According to HSE, trigonal GaBP<sub>2</sub> (P3m1, #156) has a theoretical smallest direct gap of 1.840 eV.
According to r²SCAN+SOC, trigonal CaBaLi<sub>2</sub>As<sub>2</sub> (P-3m1, #164) (on the lattice of Li2BaCaP2) has a theoretical smallest direct gap of 1.175 eV.
According to DD-RSH-CAM, monoclinic VNbMgO<sub>2</sub>F<sub>8</sub> (Cm, #8) has a theoretical smallest direct gap of 8.474 eV.
According to HSE, monoclinic dicopper tin trisulfide (Cc, #9) (+0.5% uniaxial strain along [001]) has a theoretical smallest direct gap of 0.541 eV.
According to HISS+SOC, CaCu2Se2 (P-3m1) has a theoretical smallest direct gap of 2.271 eV and a hole mass (harmonic mean over directions) of 0.355 m_e.
According to HSE, orthorhombic lanthanum silver oxysulfide (Cmme, #67) (on the lattice of LaAuOS) has a theoretical smallest direct gap of 2.696 eV.
According to TASK, orthorhombic Mg<sub>5</sub>S<sub>3</sub>SeTe (Imm2, #44) (at 2 GPa) has a theoretical smallest direct gap of 3.884 eV.
At the vdW-DF3-opt2 level, rhombohedral Al<sub>5</sub>InN<sub>4</sub>As<sub>2</sub> (R3, #146) (+2.4% biaxial strain in the (0001) plane) shows a theoretical smallest direct gap of 1.282 eV.
According to HSE, BePb4S5 (Immm) has a theoretical smallest direct gap of 1.063 eV.
According to GW (G0W0 from HSE06), monoclinic Cd<sub>2</sub>Si<sub>2</sub>P<sub>3</sub>Sb (C2, #5) (on the lattice of Cd2Si2P3As) has a theoretical smallest direct gap of 1.392 eV.
At the DD-RSH-CAM level, Ruddlesden-Popper Ba2SnO4 (I4/mmm) (-0.5% uniaxial strain along [001]) shows a theoretical smallest direct gap of 5.988 eV.
According to HSE, rhombohedral calcium metagermanate (R-3, #148) has a theoretical smallest direct gap of 6.203 eV.
According to HSE, trigonal NiSrSeO<sub>6</sub> (P312, #149) (at 4 GPa) has a theoretical smallest direct gap of 3.187 eV.
At the DFT-LDA level, Tl2BaSn2Te4 (C2/m) (-3% uniaxial strain along [010]) shows a theoretical smallest direct gap of 0.731 eV.
At the HSE level, monoclinic SrThRbCsS<sub>4</sub> (P2/m, #10) shows a theoretical smallest direct gap of 3.201 eV.
At the HSE level, tetragonal palladium(II) oxide (P4<sub>2</sub>/mmc, #131) shows a theoretical smallest direct gap of 0.957 eV. When PdO (P42/mmc) is measured, the band gap is 0.8 eV.
According to GLLB-SC, PtZr2S3Se3 (P3m1) has a theoretical smallest direct gap of 1.546 eV.
At the HSE12s level, tetragonal Zr<sub>3</sub>GeO<sub>8</sub> (I-42m, #121) (-1% biaxial strain in the (110) plane) shows a theoretical smallest direct gap of 6.206 eV.
According to HSE, rhombohedral IGZO (R3m, #160) (+1% biaxial strain in the (10-10) plane, other dimensions held) has a theoretical smallest direct gap of 2.835 eV. In experiments on unstrained InGaZnO4 (R-3m), the band gap is 3.5 eV (single crystal).
According to DFT-LDA, monoclinic strontium indate (P2<sub>1</sub>, #4) has a theoretical smallest direct gap of 1.368 eV. In the lab, SrIn2O4 (tunnel structure, Pnma) shows a band gap of 3.6 eV.
According to vdW-DF3-opt1, wurtzite CdS (P63mc) (-1% uniaxial strain along [0001]) has a theoretical smallest direct gap of 1.016 eV. In experiments on unstrained CdS (wurtzite, P63mc), the band gap is 2.42 eV (at Γ).
According to GGA-PBEsol, MgScAlO4 (Imma) has a theoretical smallest direct gap of 4.170 eV.
According to HSE, trigonal Zn<sub>2</sub>Sr<sub>2</sub>O<sub>2</sub>SeTe (P3m1, #156) (on the lattice of Ba2Zn2O2SeTe) has a theoretical smallest direct gap of 1.688 eV.
At the revM11 level, trigonal B<sub>2</sub>NP (P3m1, #156) (at 16 GPa) shows a theoretical smallest direct gap of 6.746 eV.
According to EV93, BaO (P63/mmc) has a theoretical smallest direct gap of 2.841 eV. In the lab, BaO (NaCl type, Fm-3m) shows a smallest direct gap of 3.98 eV (single crystal, 2 K, direct gap at X point).
According to r²SCAN+D3(BJ), trigonal Al<sub>2</sub>Mg<sub>2</sub>S<sub>2</sub>Se<sub>3</sub> (P-3m1, #164) (-4.5% uniaxial strain along [1-100]) has a theoretical smallest direct gap of 2.067 eV.
At the HSE level, orthorhombic PZO (Ima2, #46) shows a theoretical smallest direct gap of 3.584 eV.
According to HSE, orthorhombic tantala (Cmmm, #65) (+1.2% shear strain between [100] and [010]) has a theoretical smallest direct gap of 4.219 eV. When unstrained Ta2O5 (Amm2) is measured, the band gap is 4.0 eV (powder, diffuse reflectance).
At the HSE level, orthorhombic Zn<sub>2</sub>BeO<sub>3</sub> (Imm2, #44) shows a theoretical smallest direct gap of 3.575 eV.
At the DD-RSH-CAM level, rhombohedral cesium lead chloride (R-3c, #167) (on the lattice of CsPbBr3) shows a theoretical smallest direct gap of 4.360 eV.
According to r²SCANh, triclinic Nb<sub>5</sub>TaNa<sub>2</sub>O<sub>16</sub> (P1, #1) has a theoretical smallest direct gap of 4.298 eV.
According to r²SCAN, rhombohedral strontium uranate has a theoretical smallest direct gap of 2.624 eV.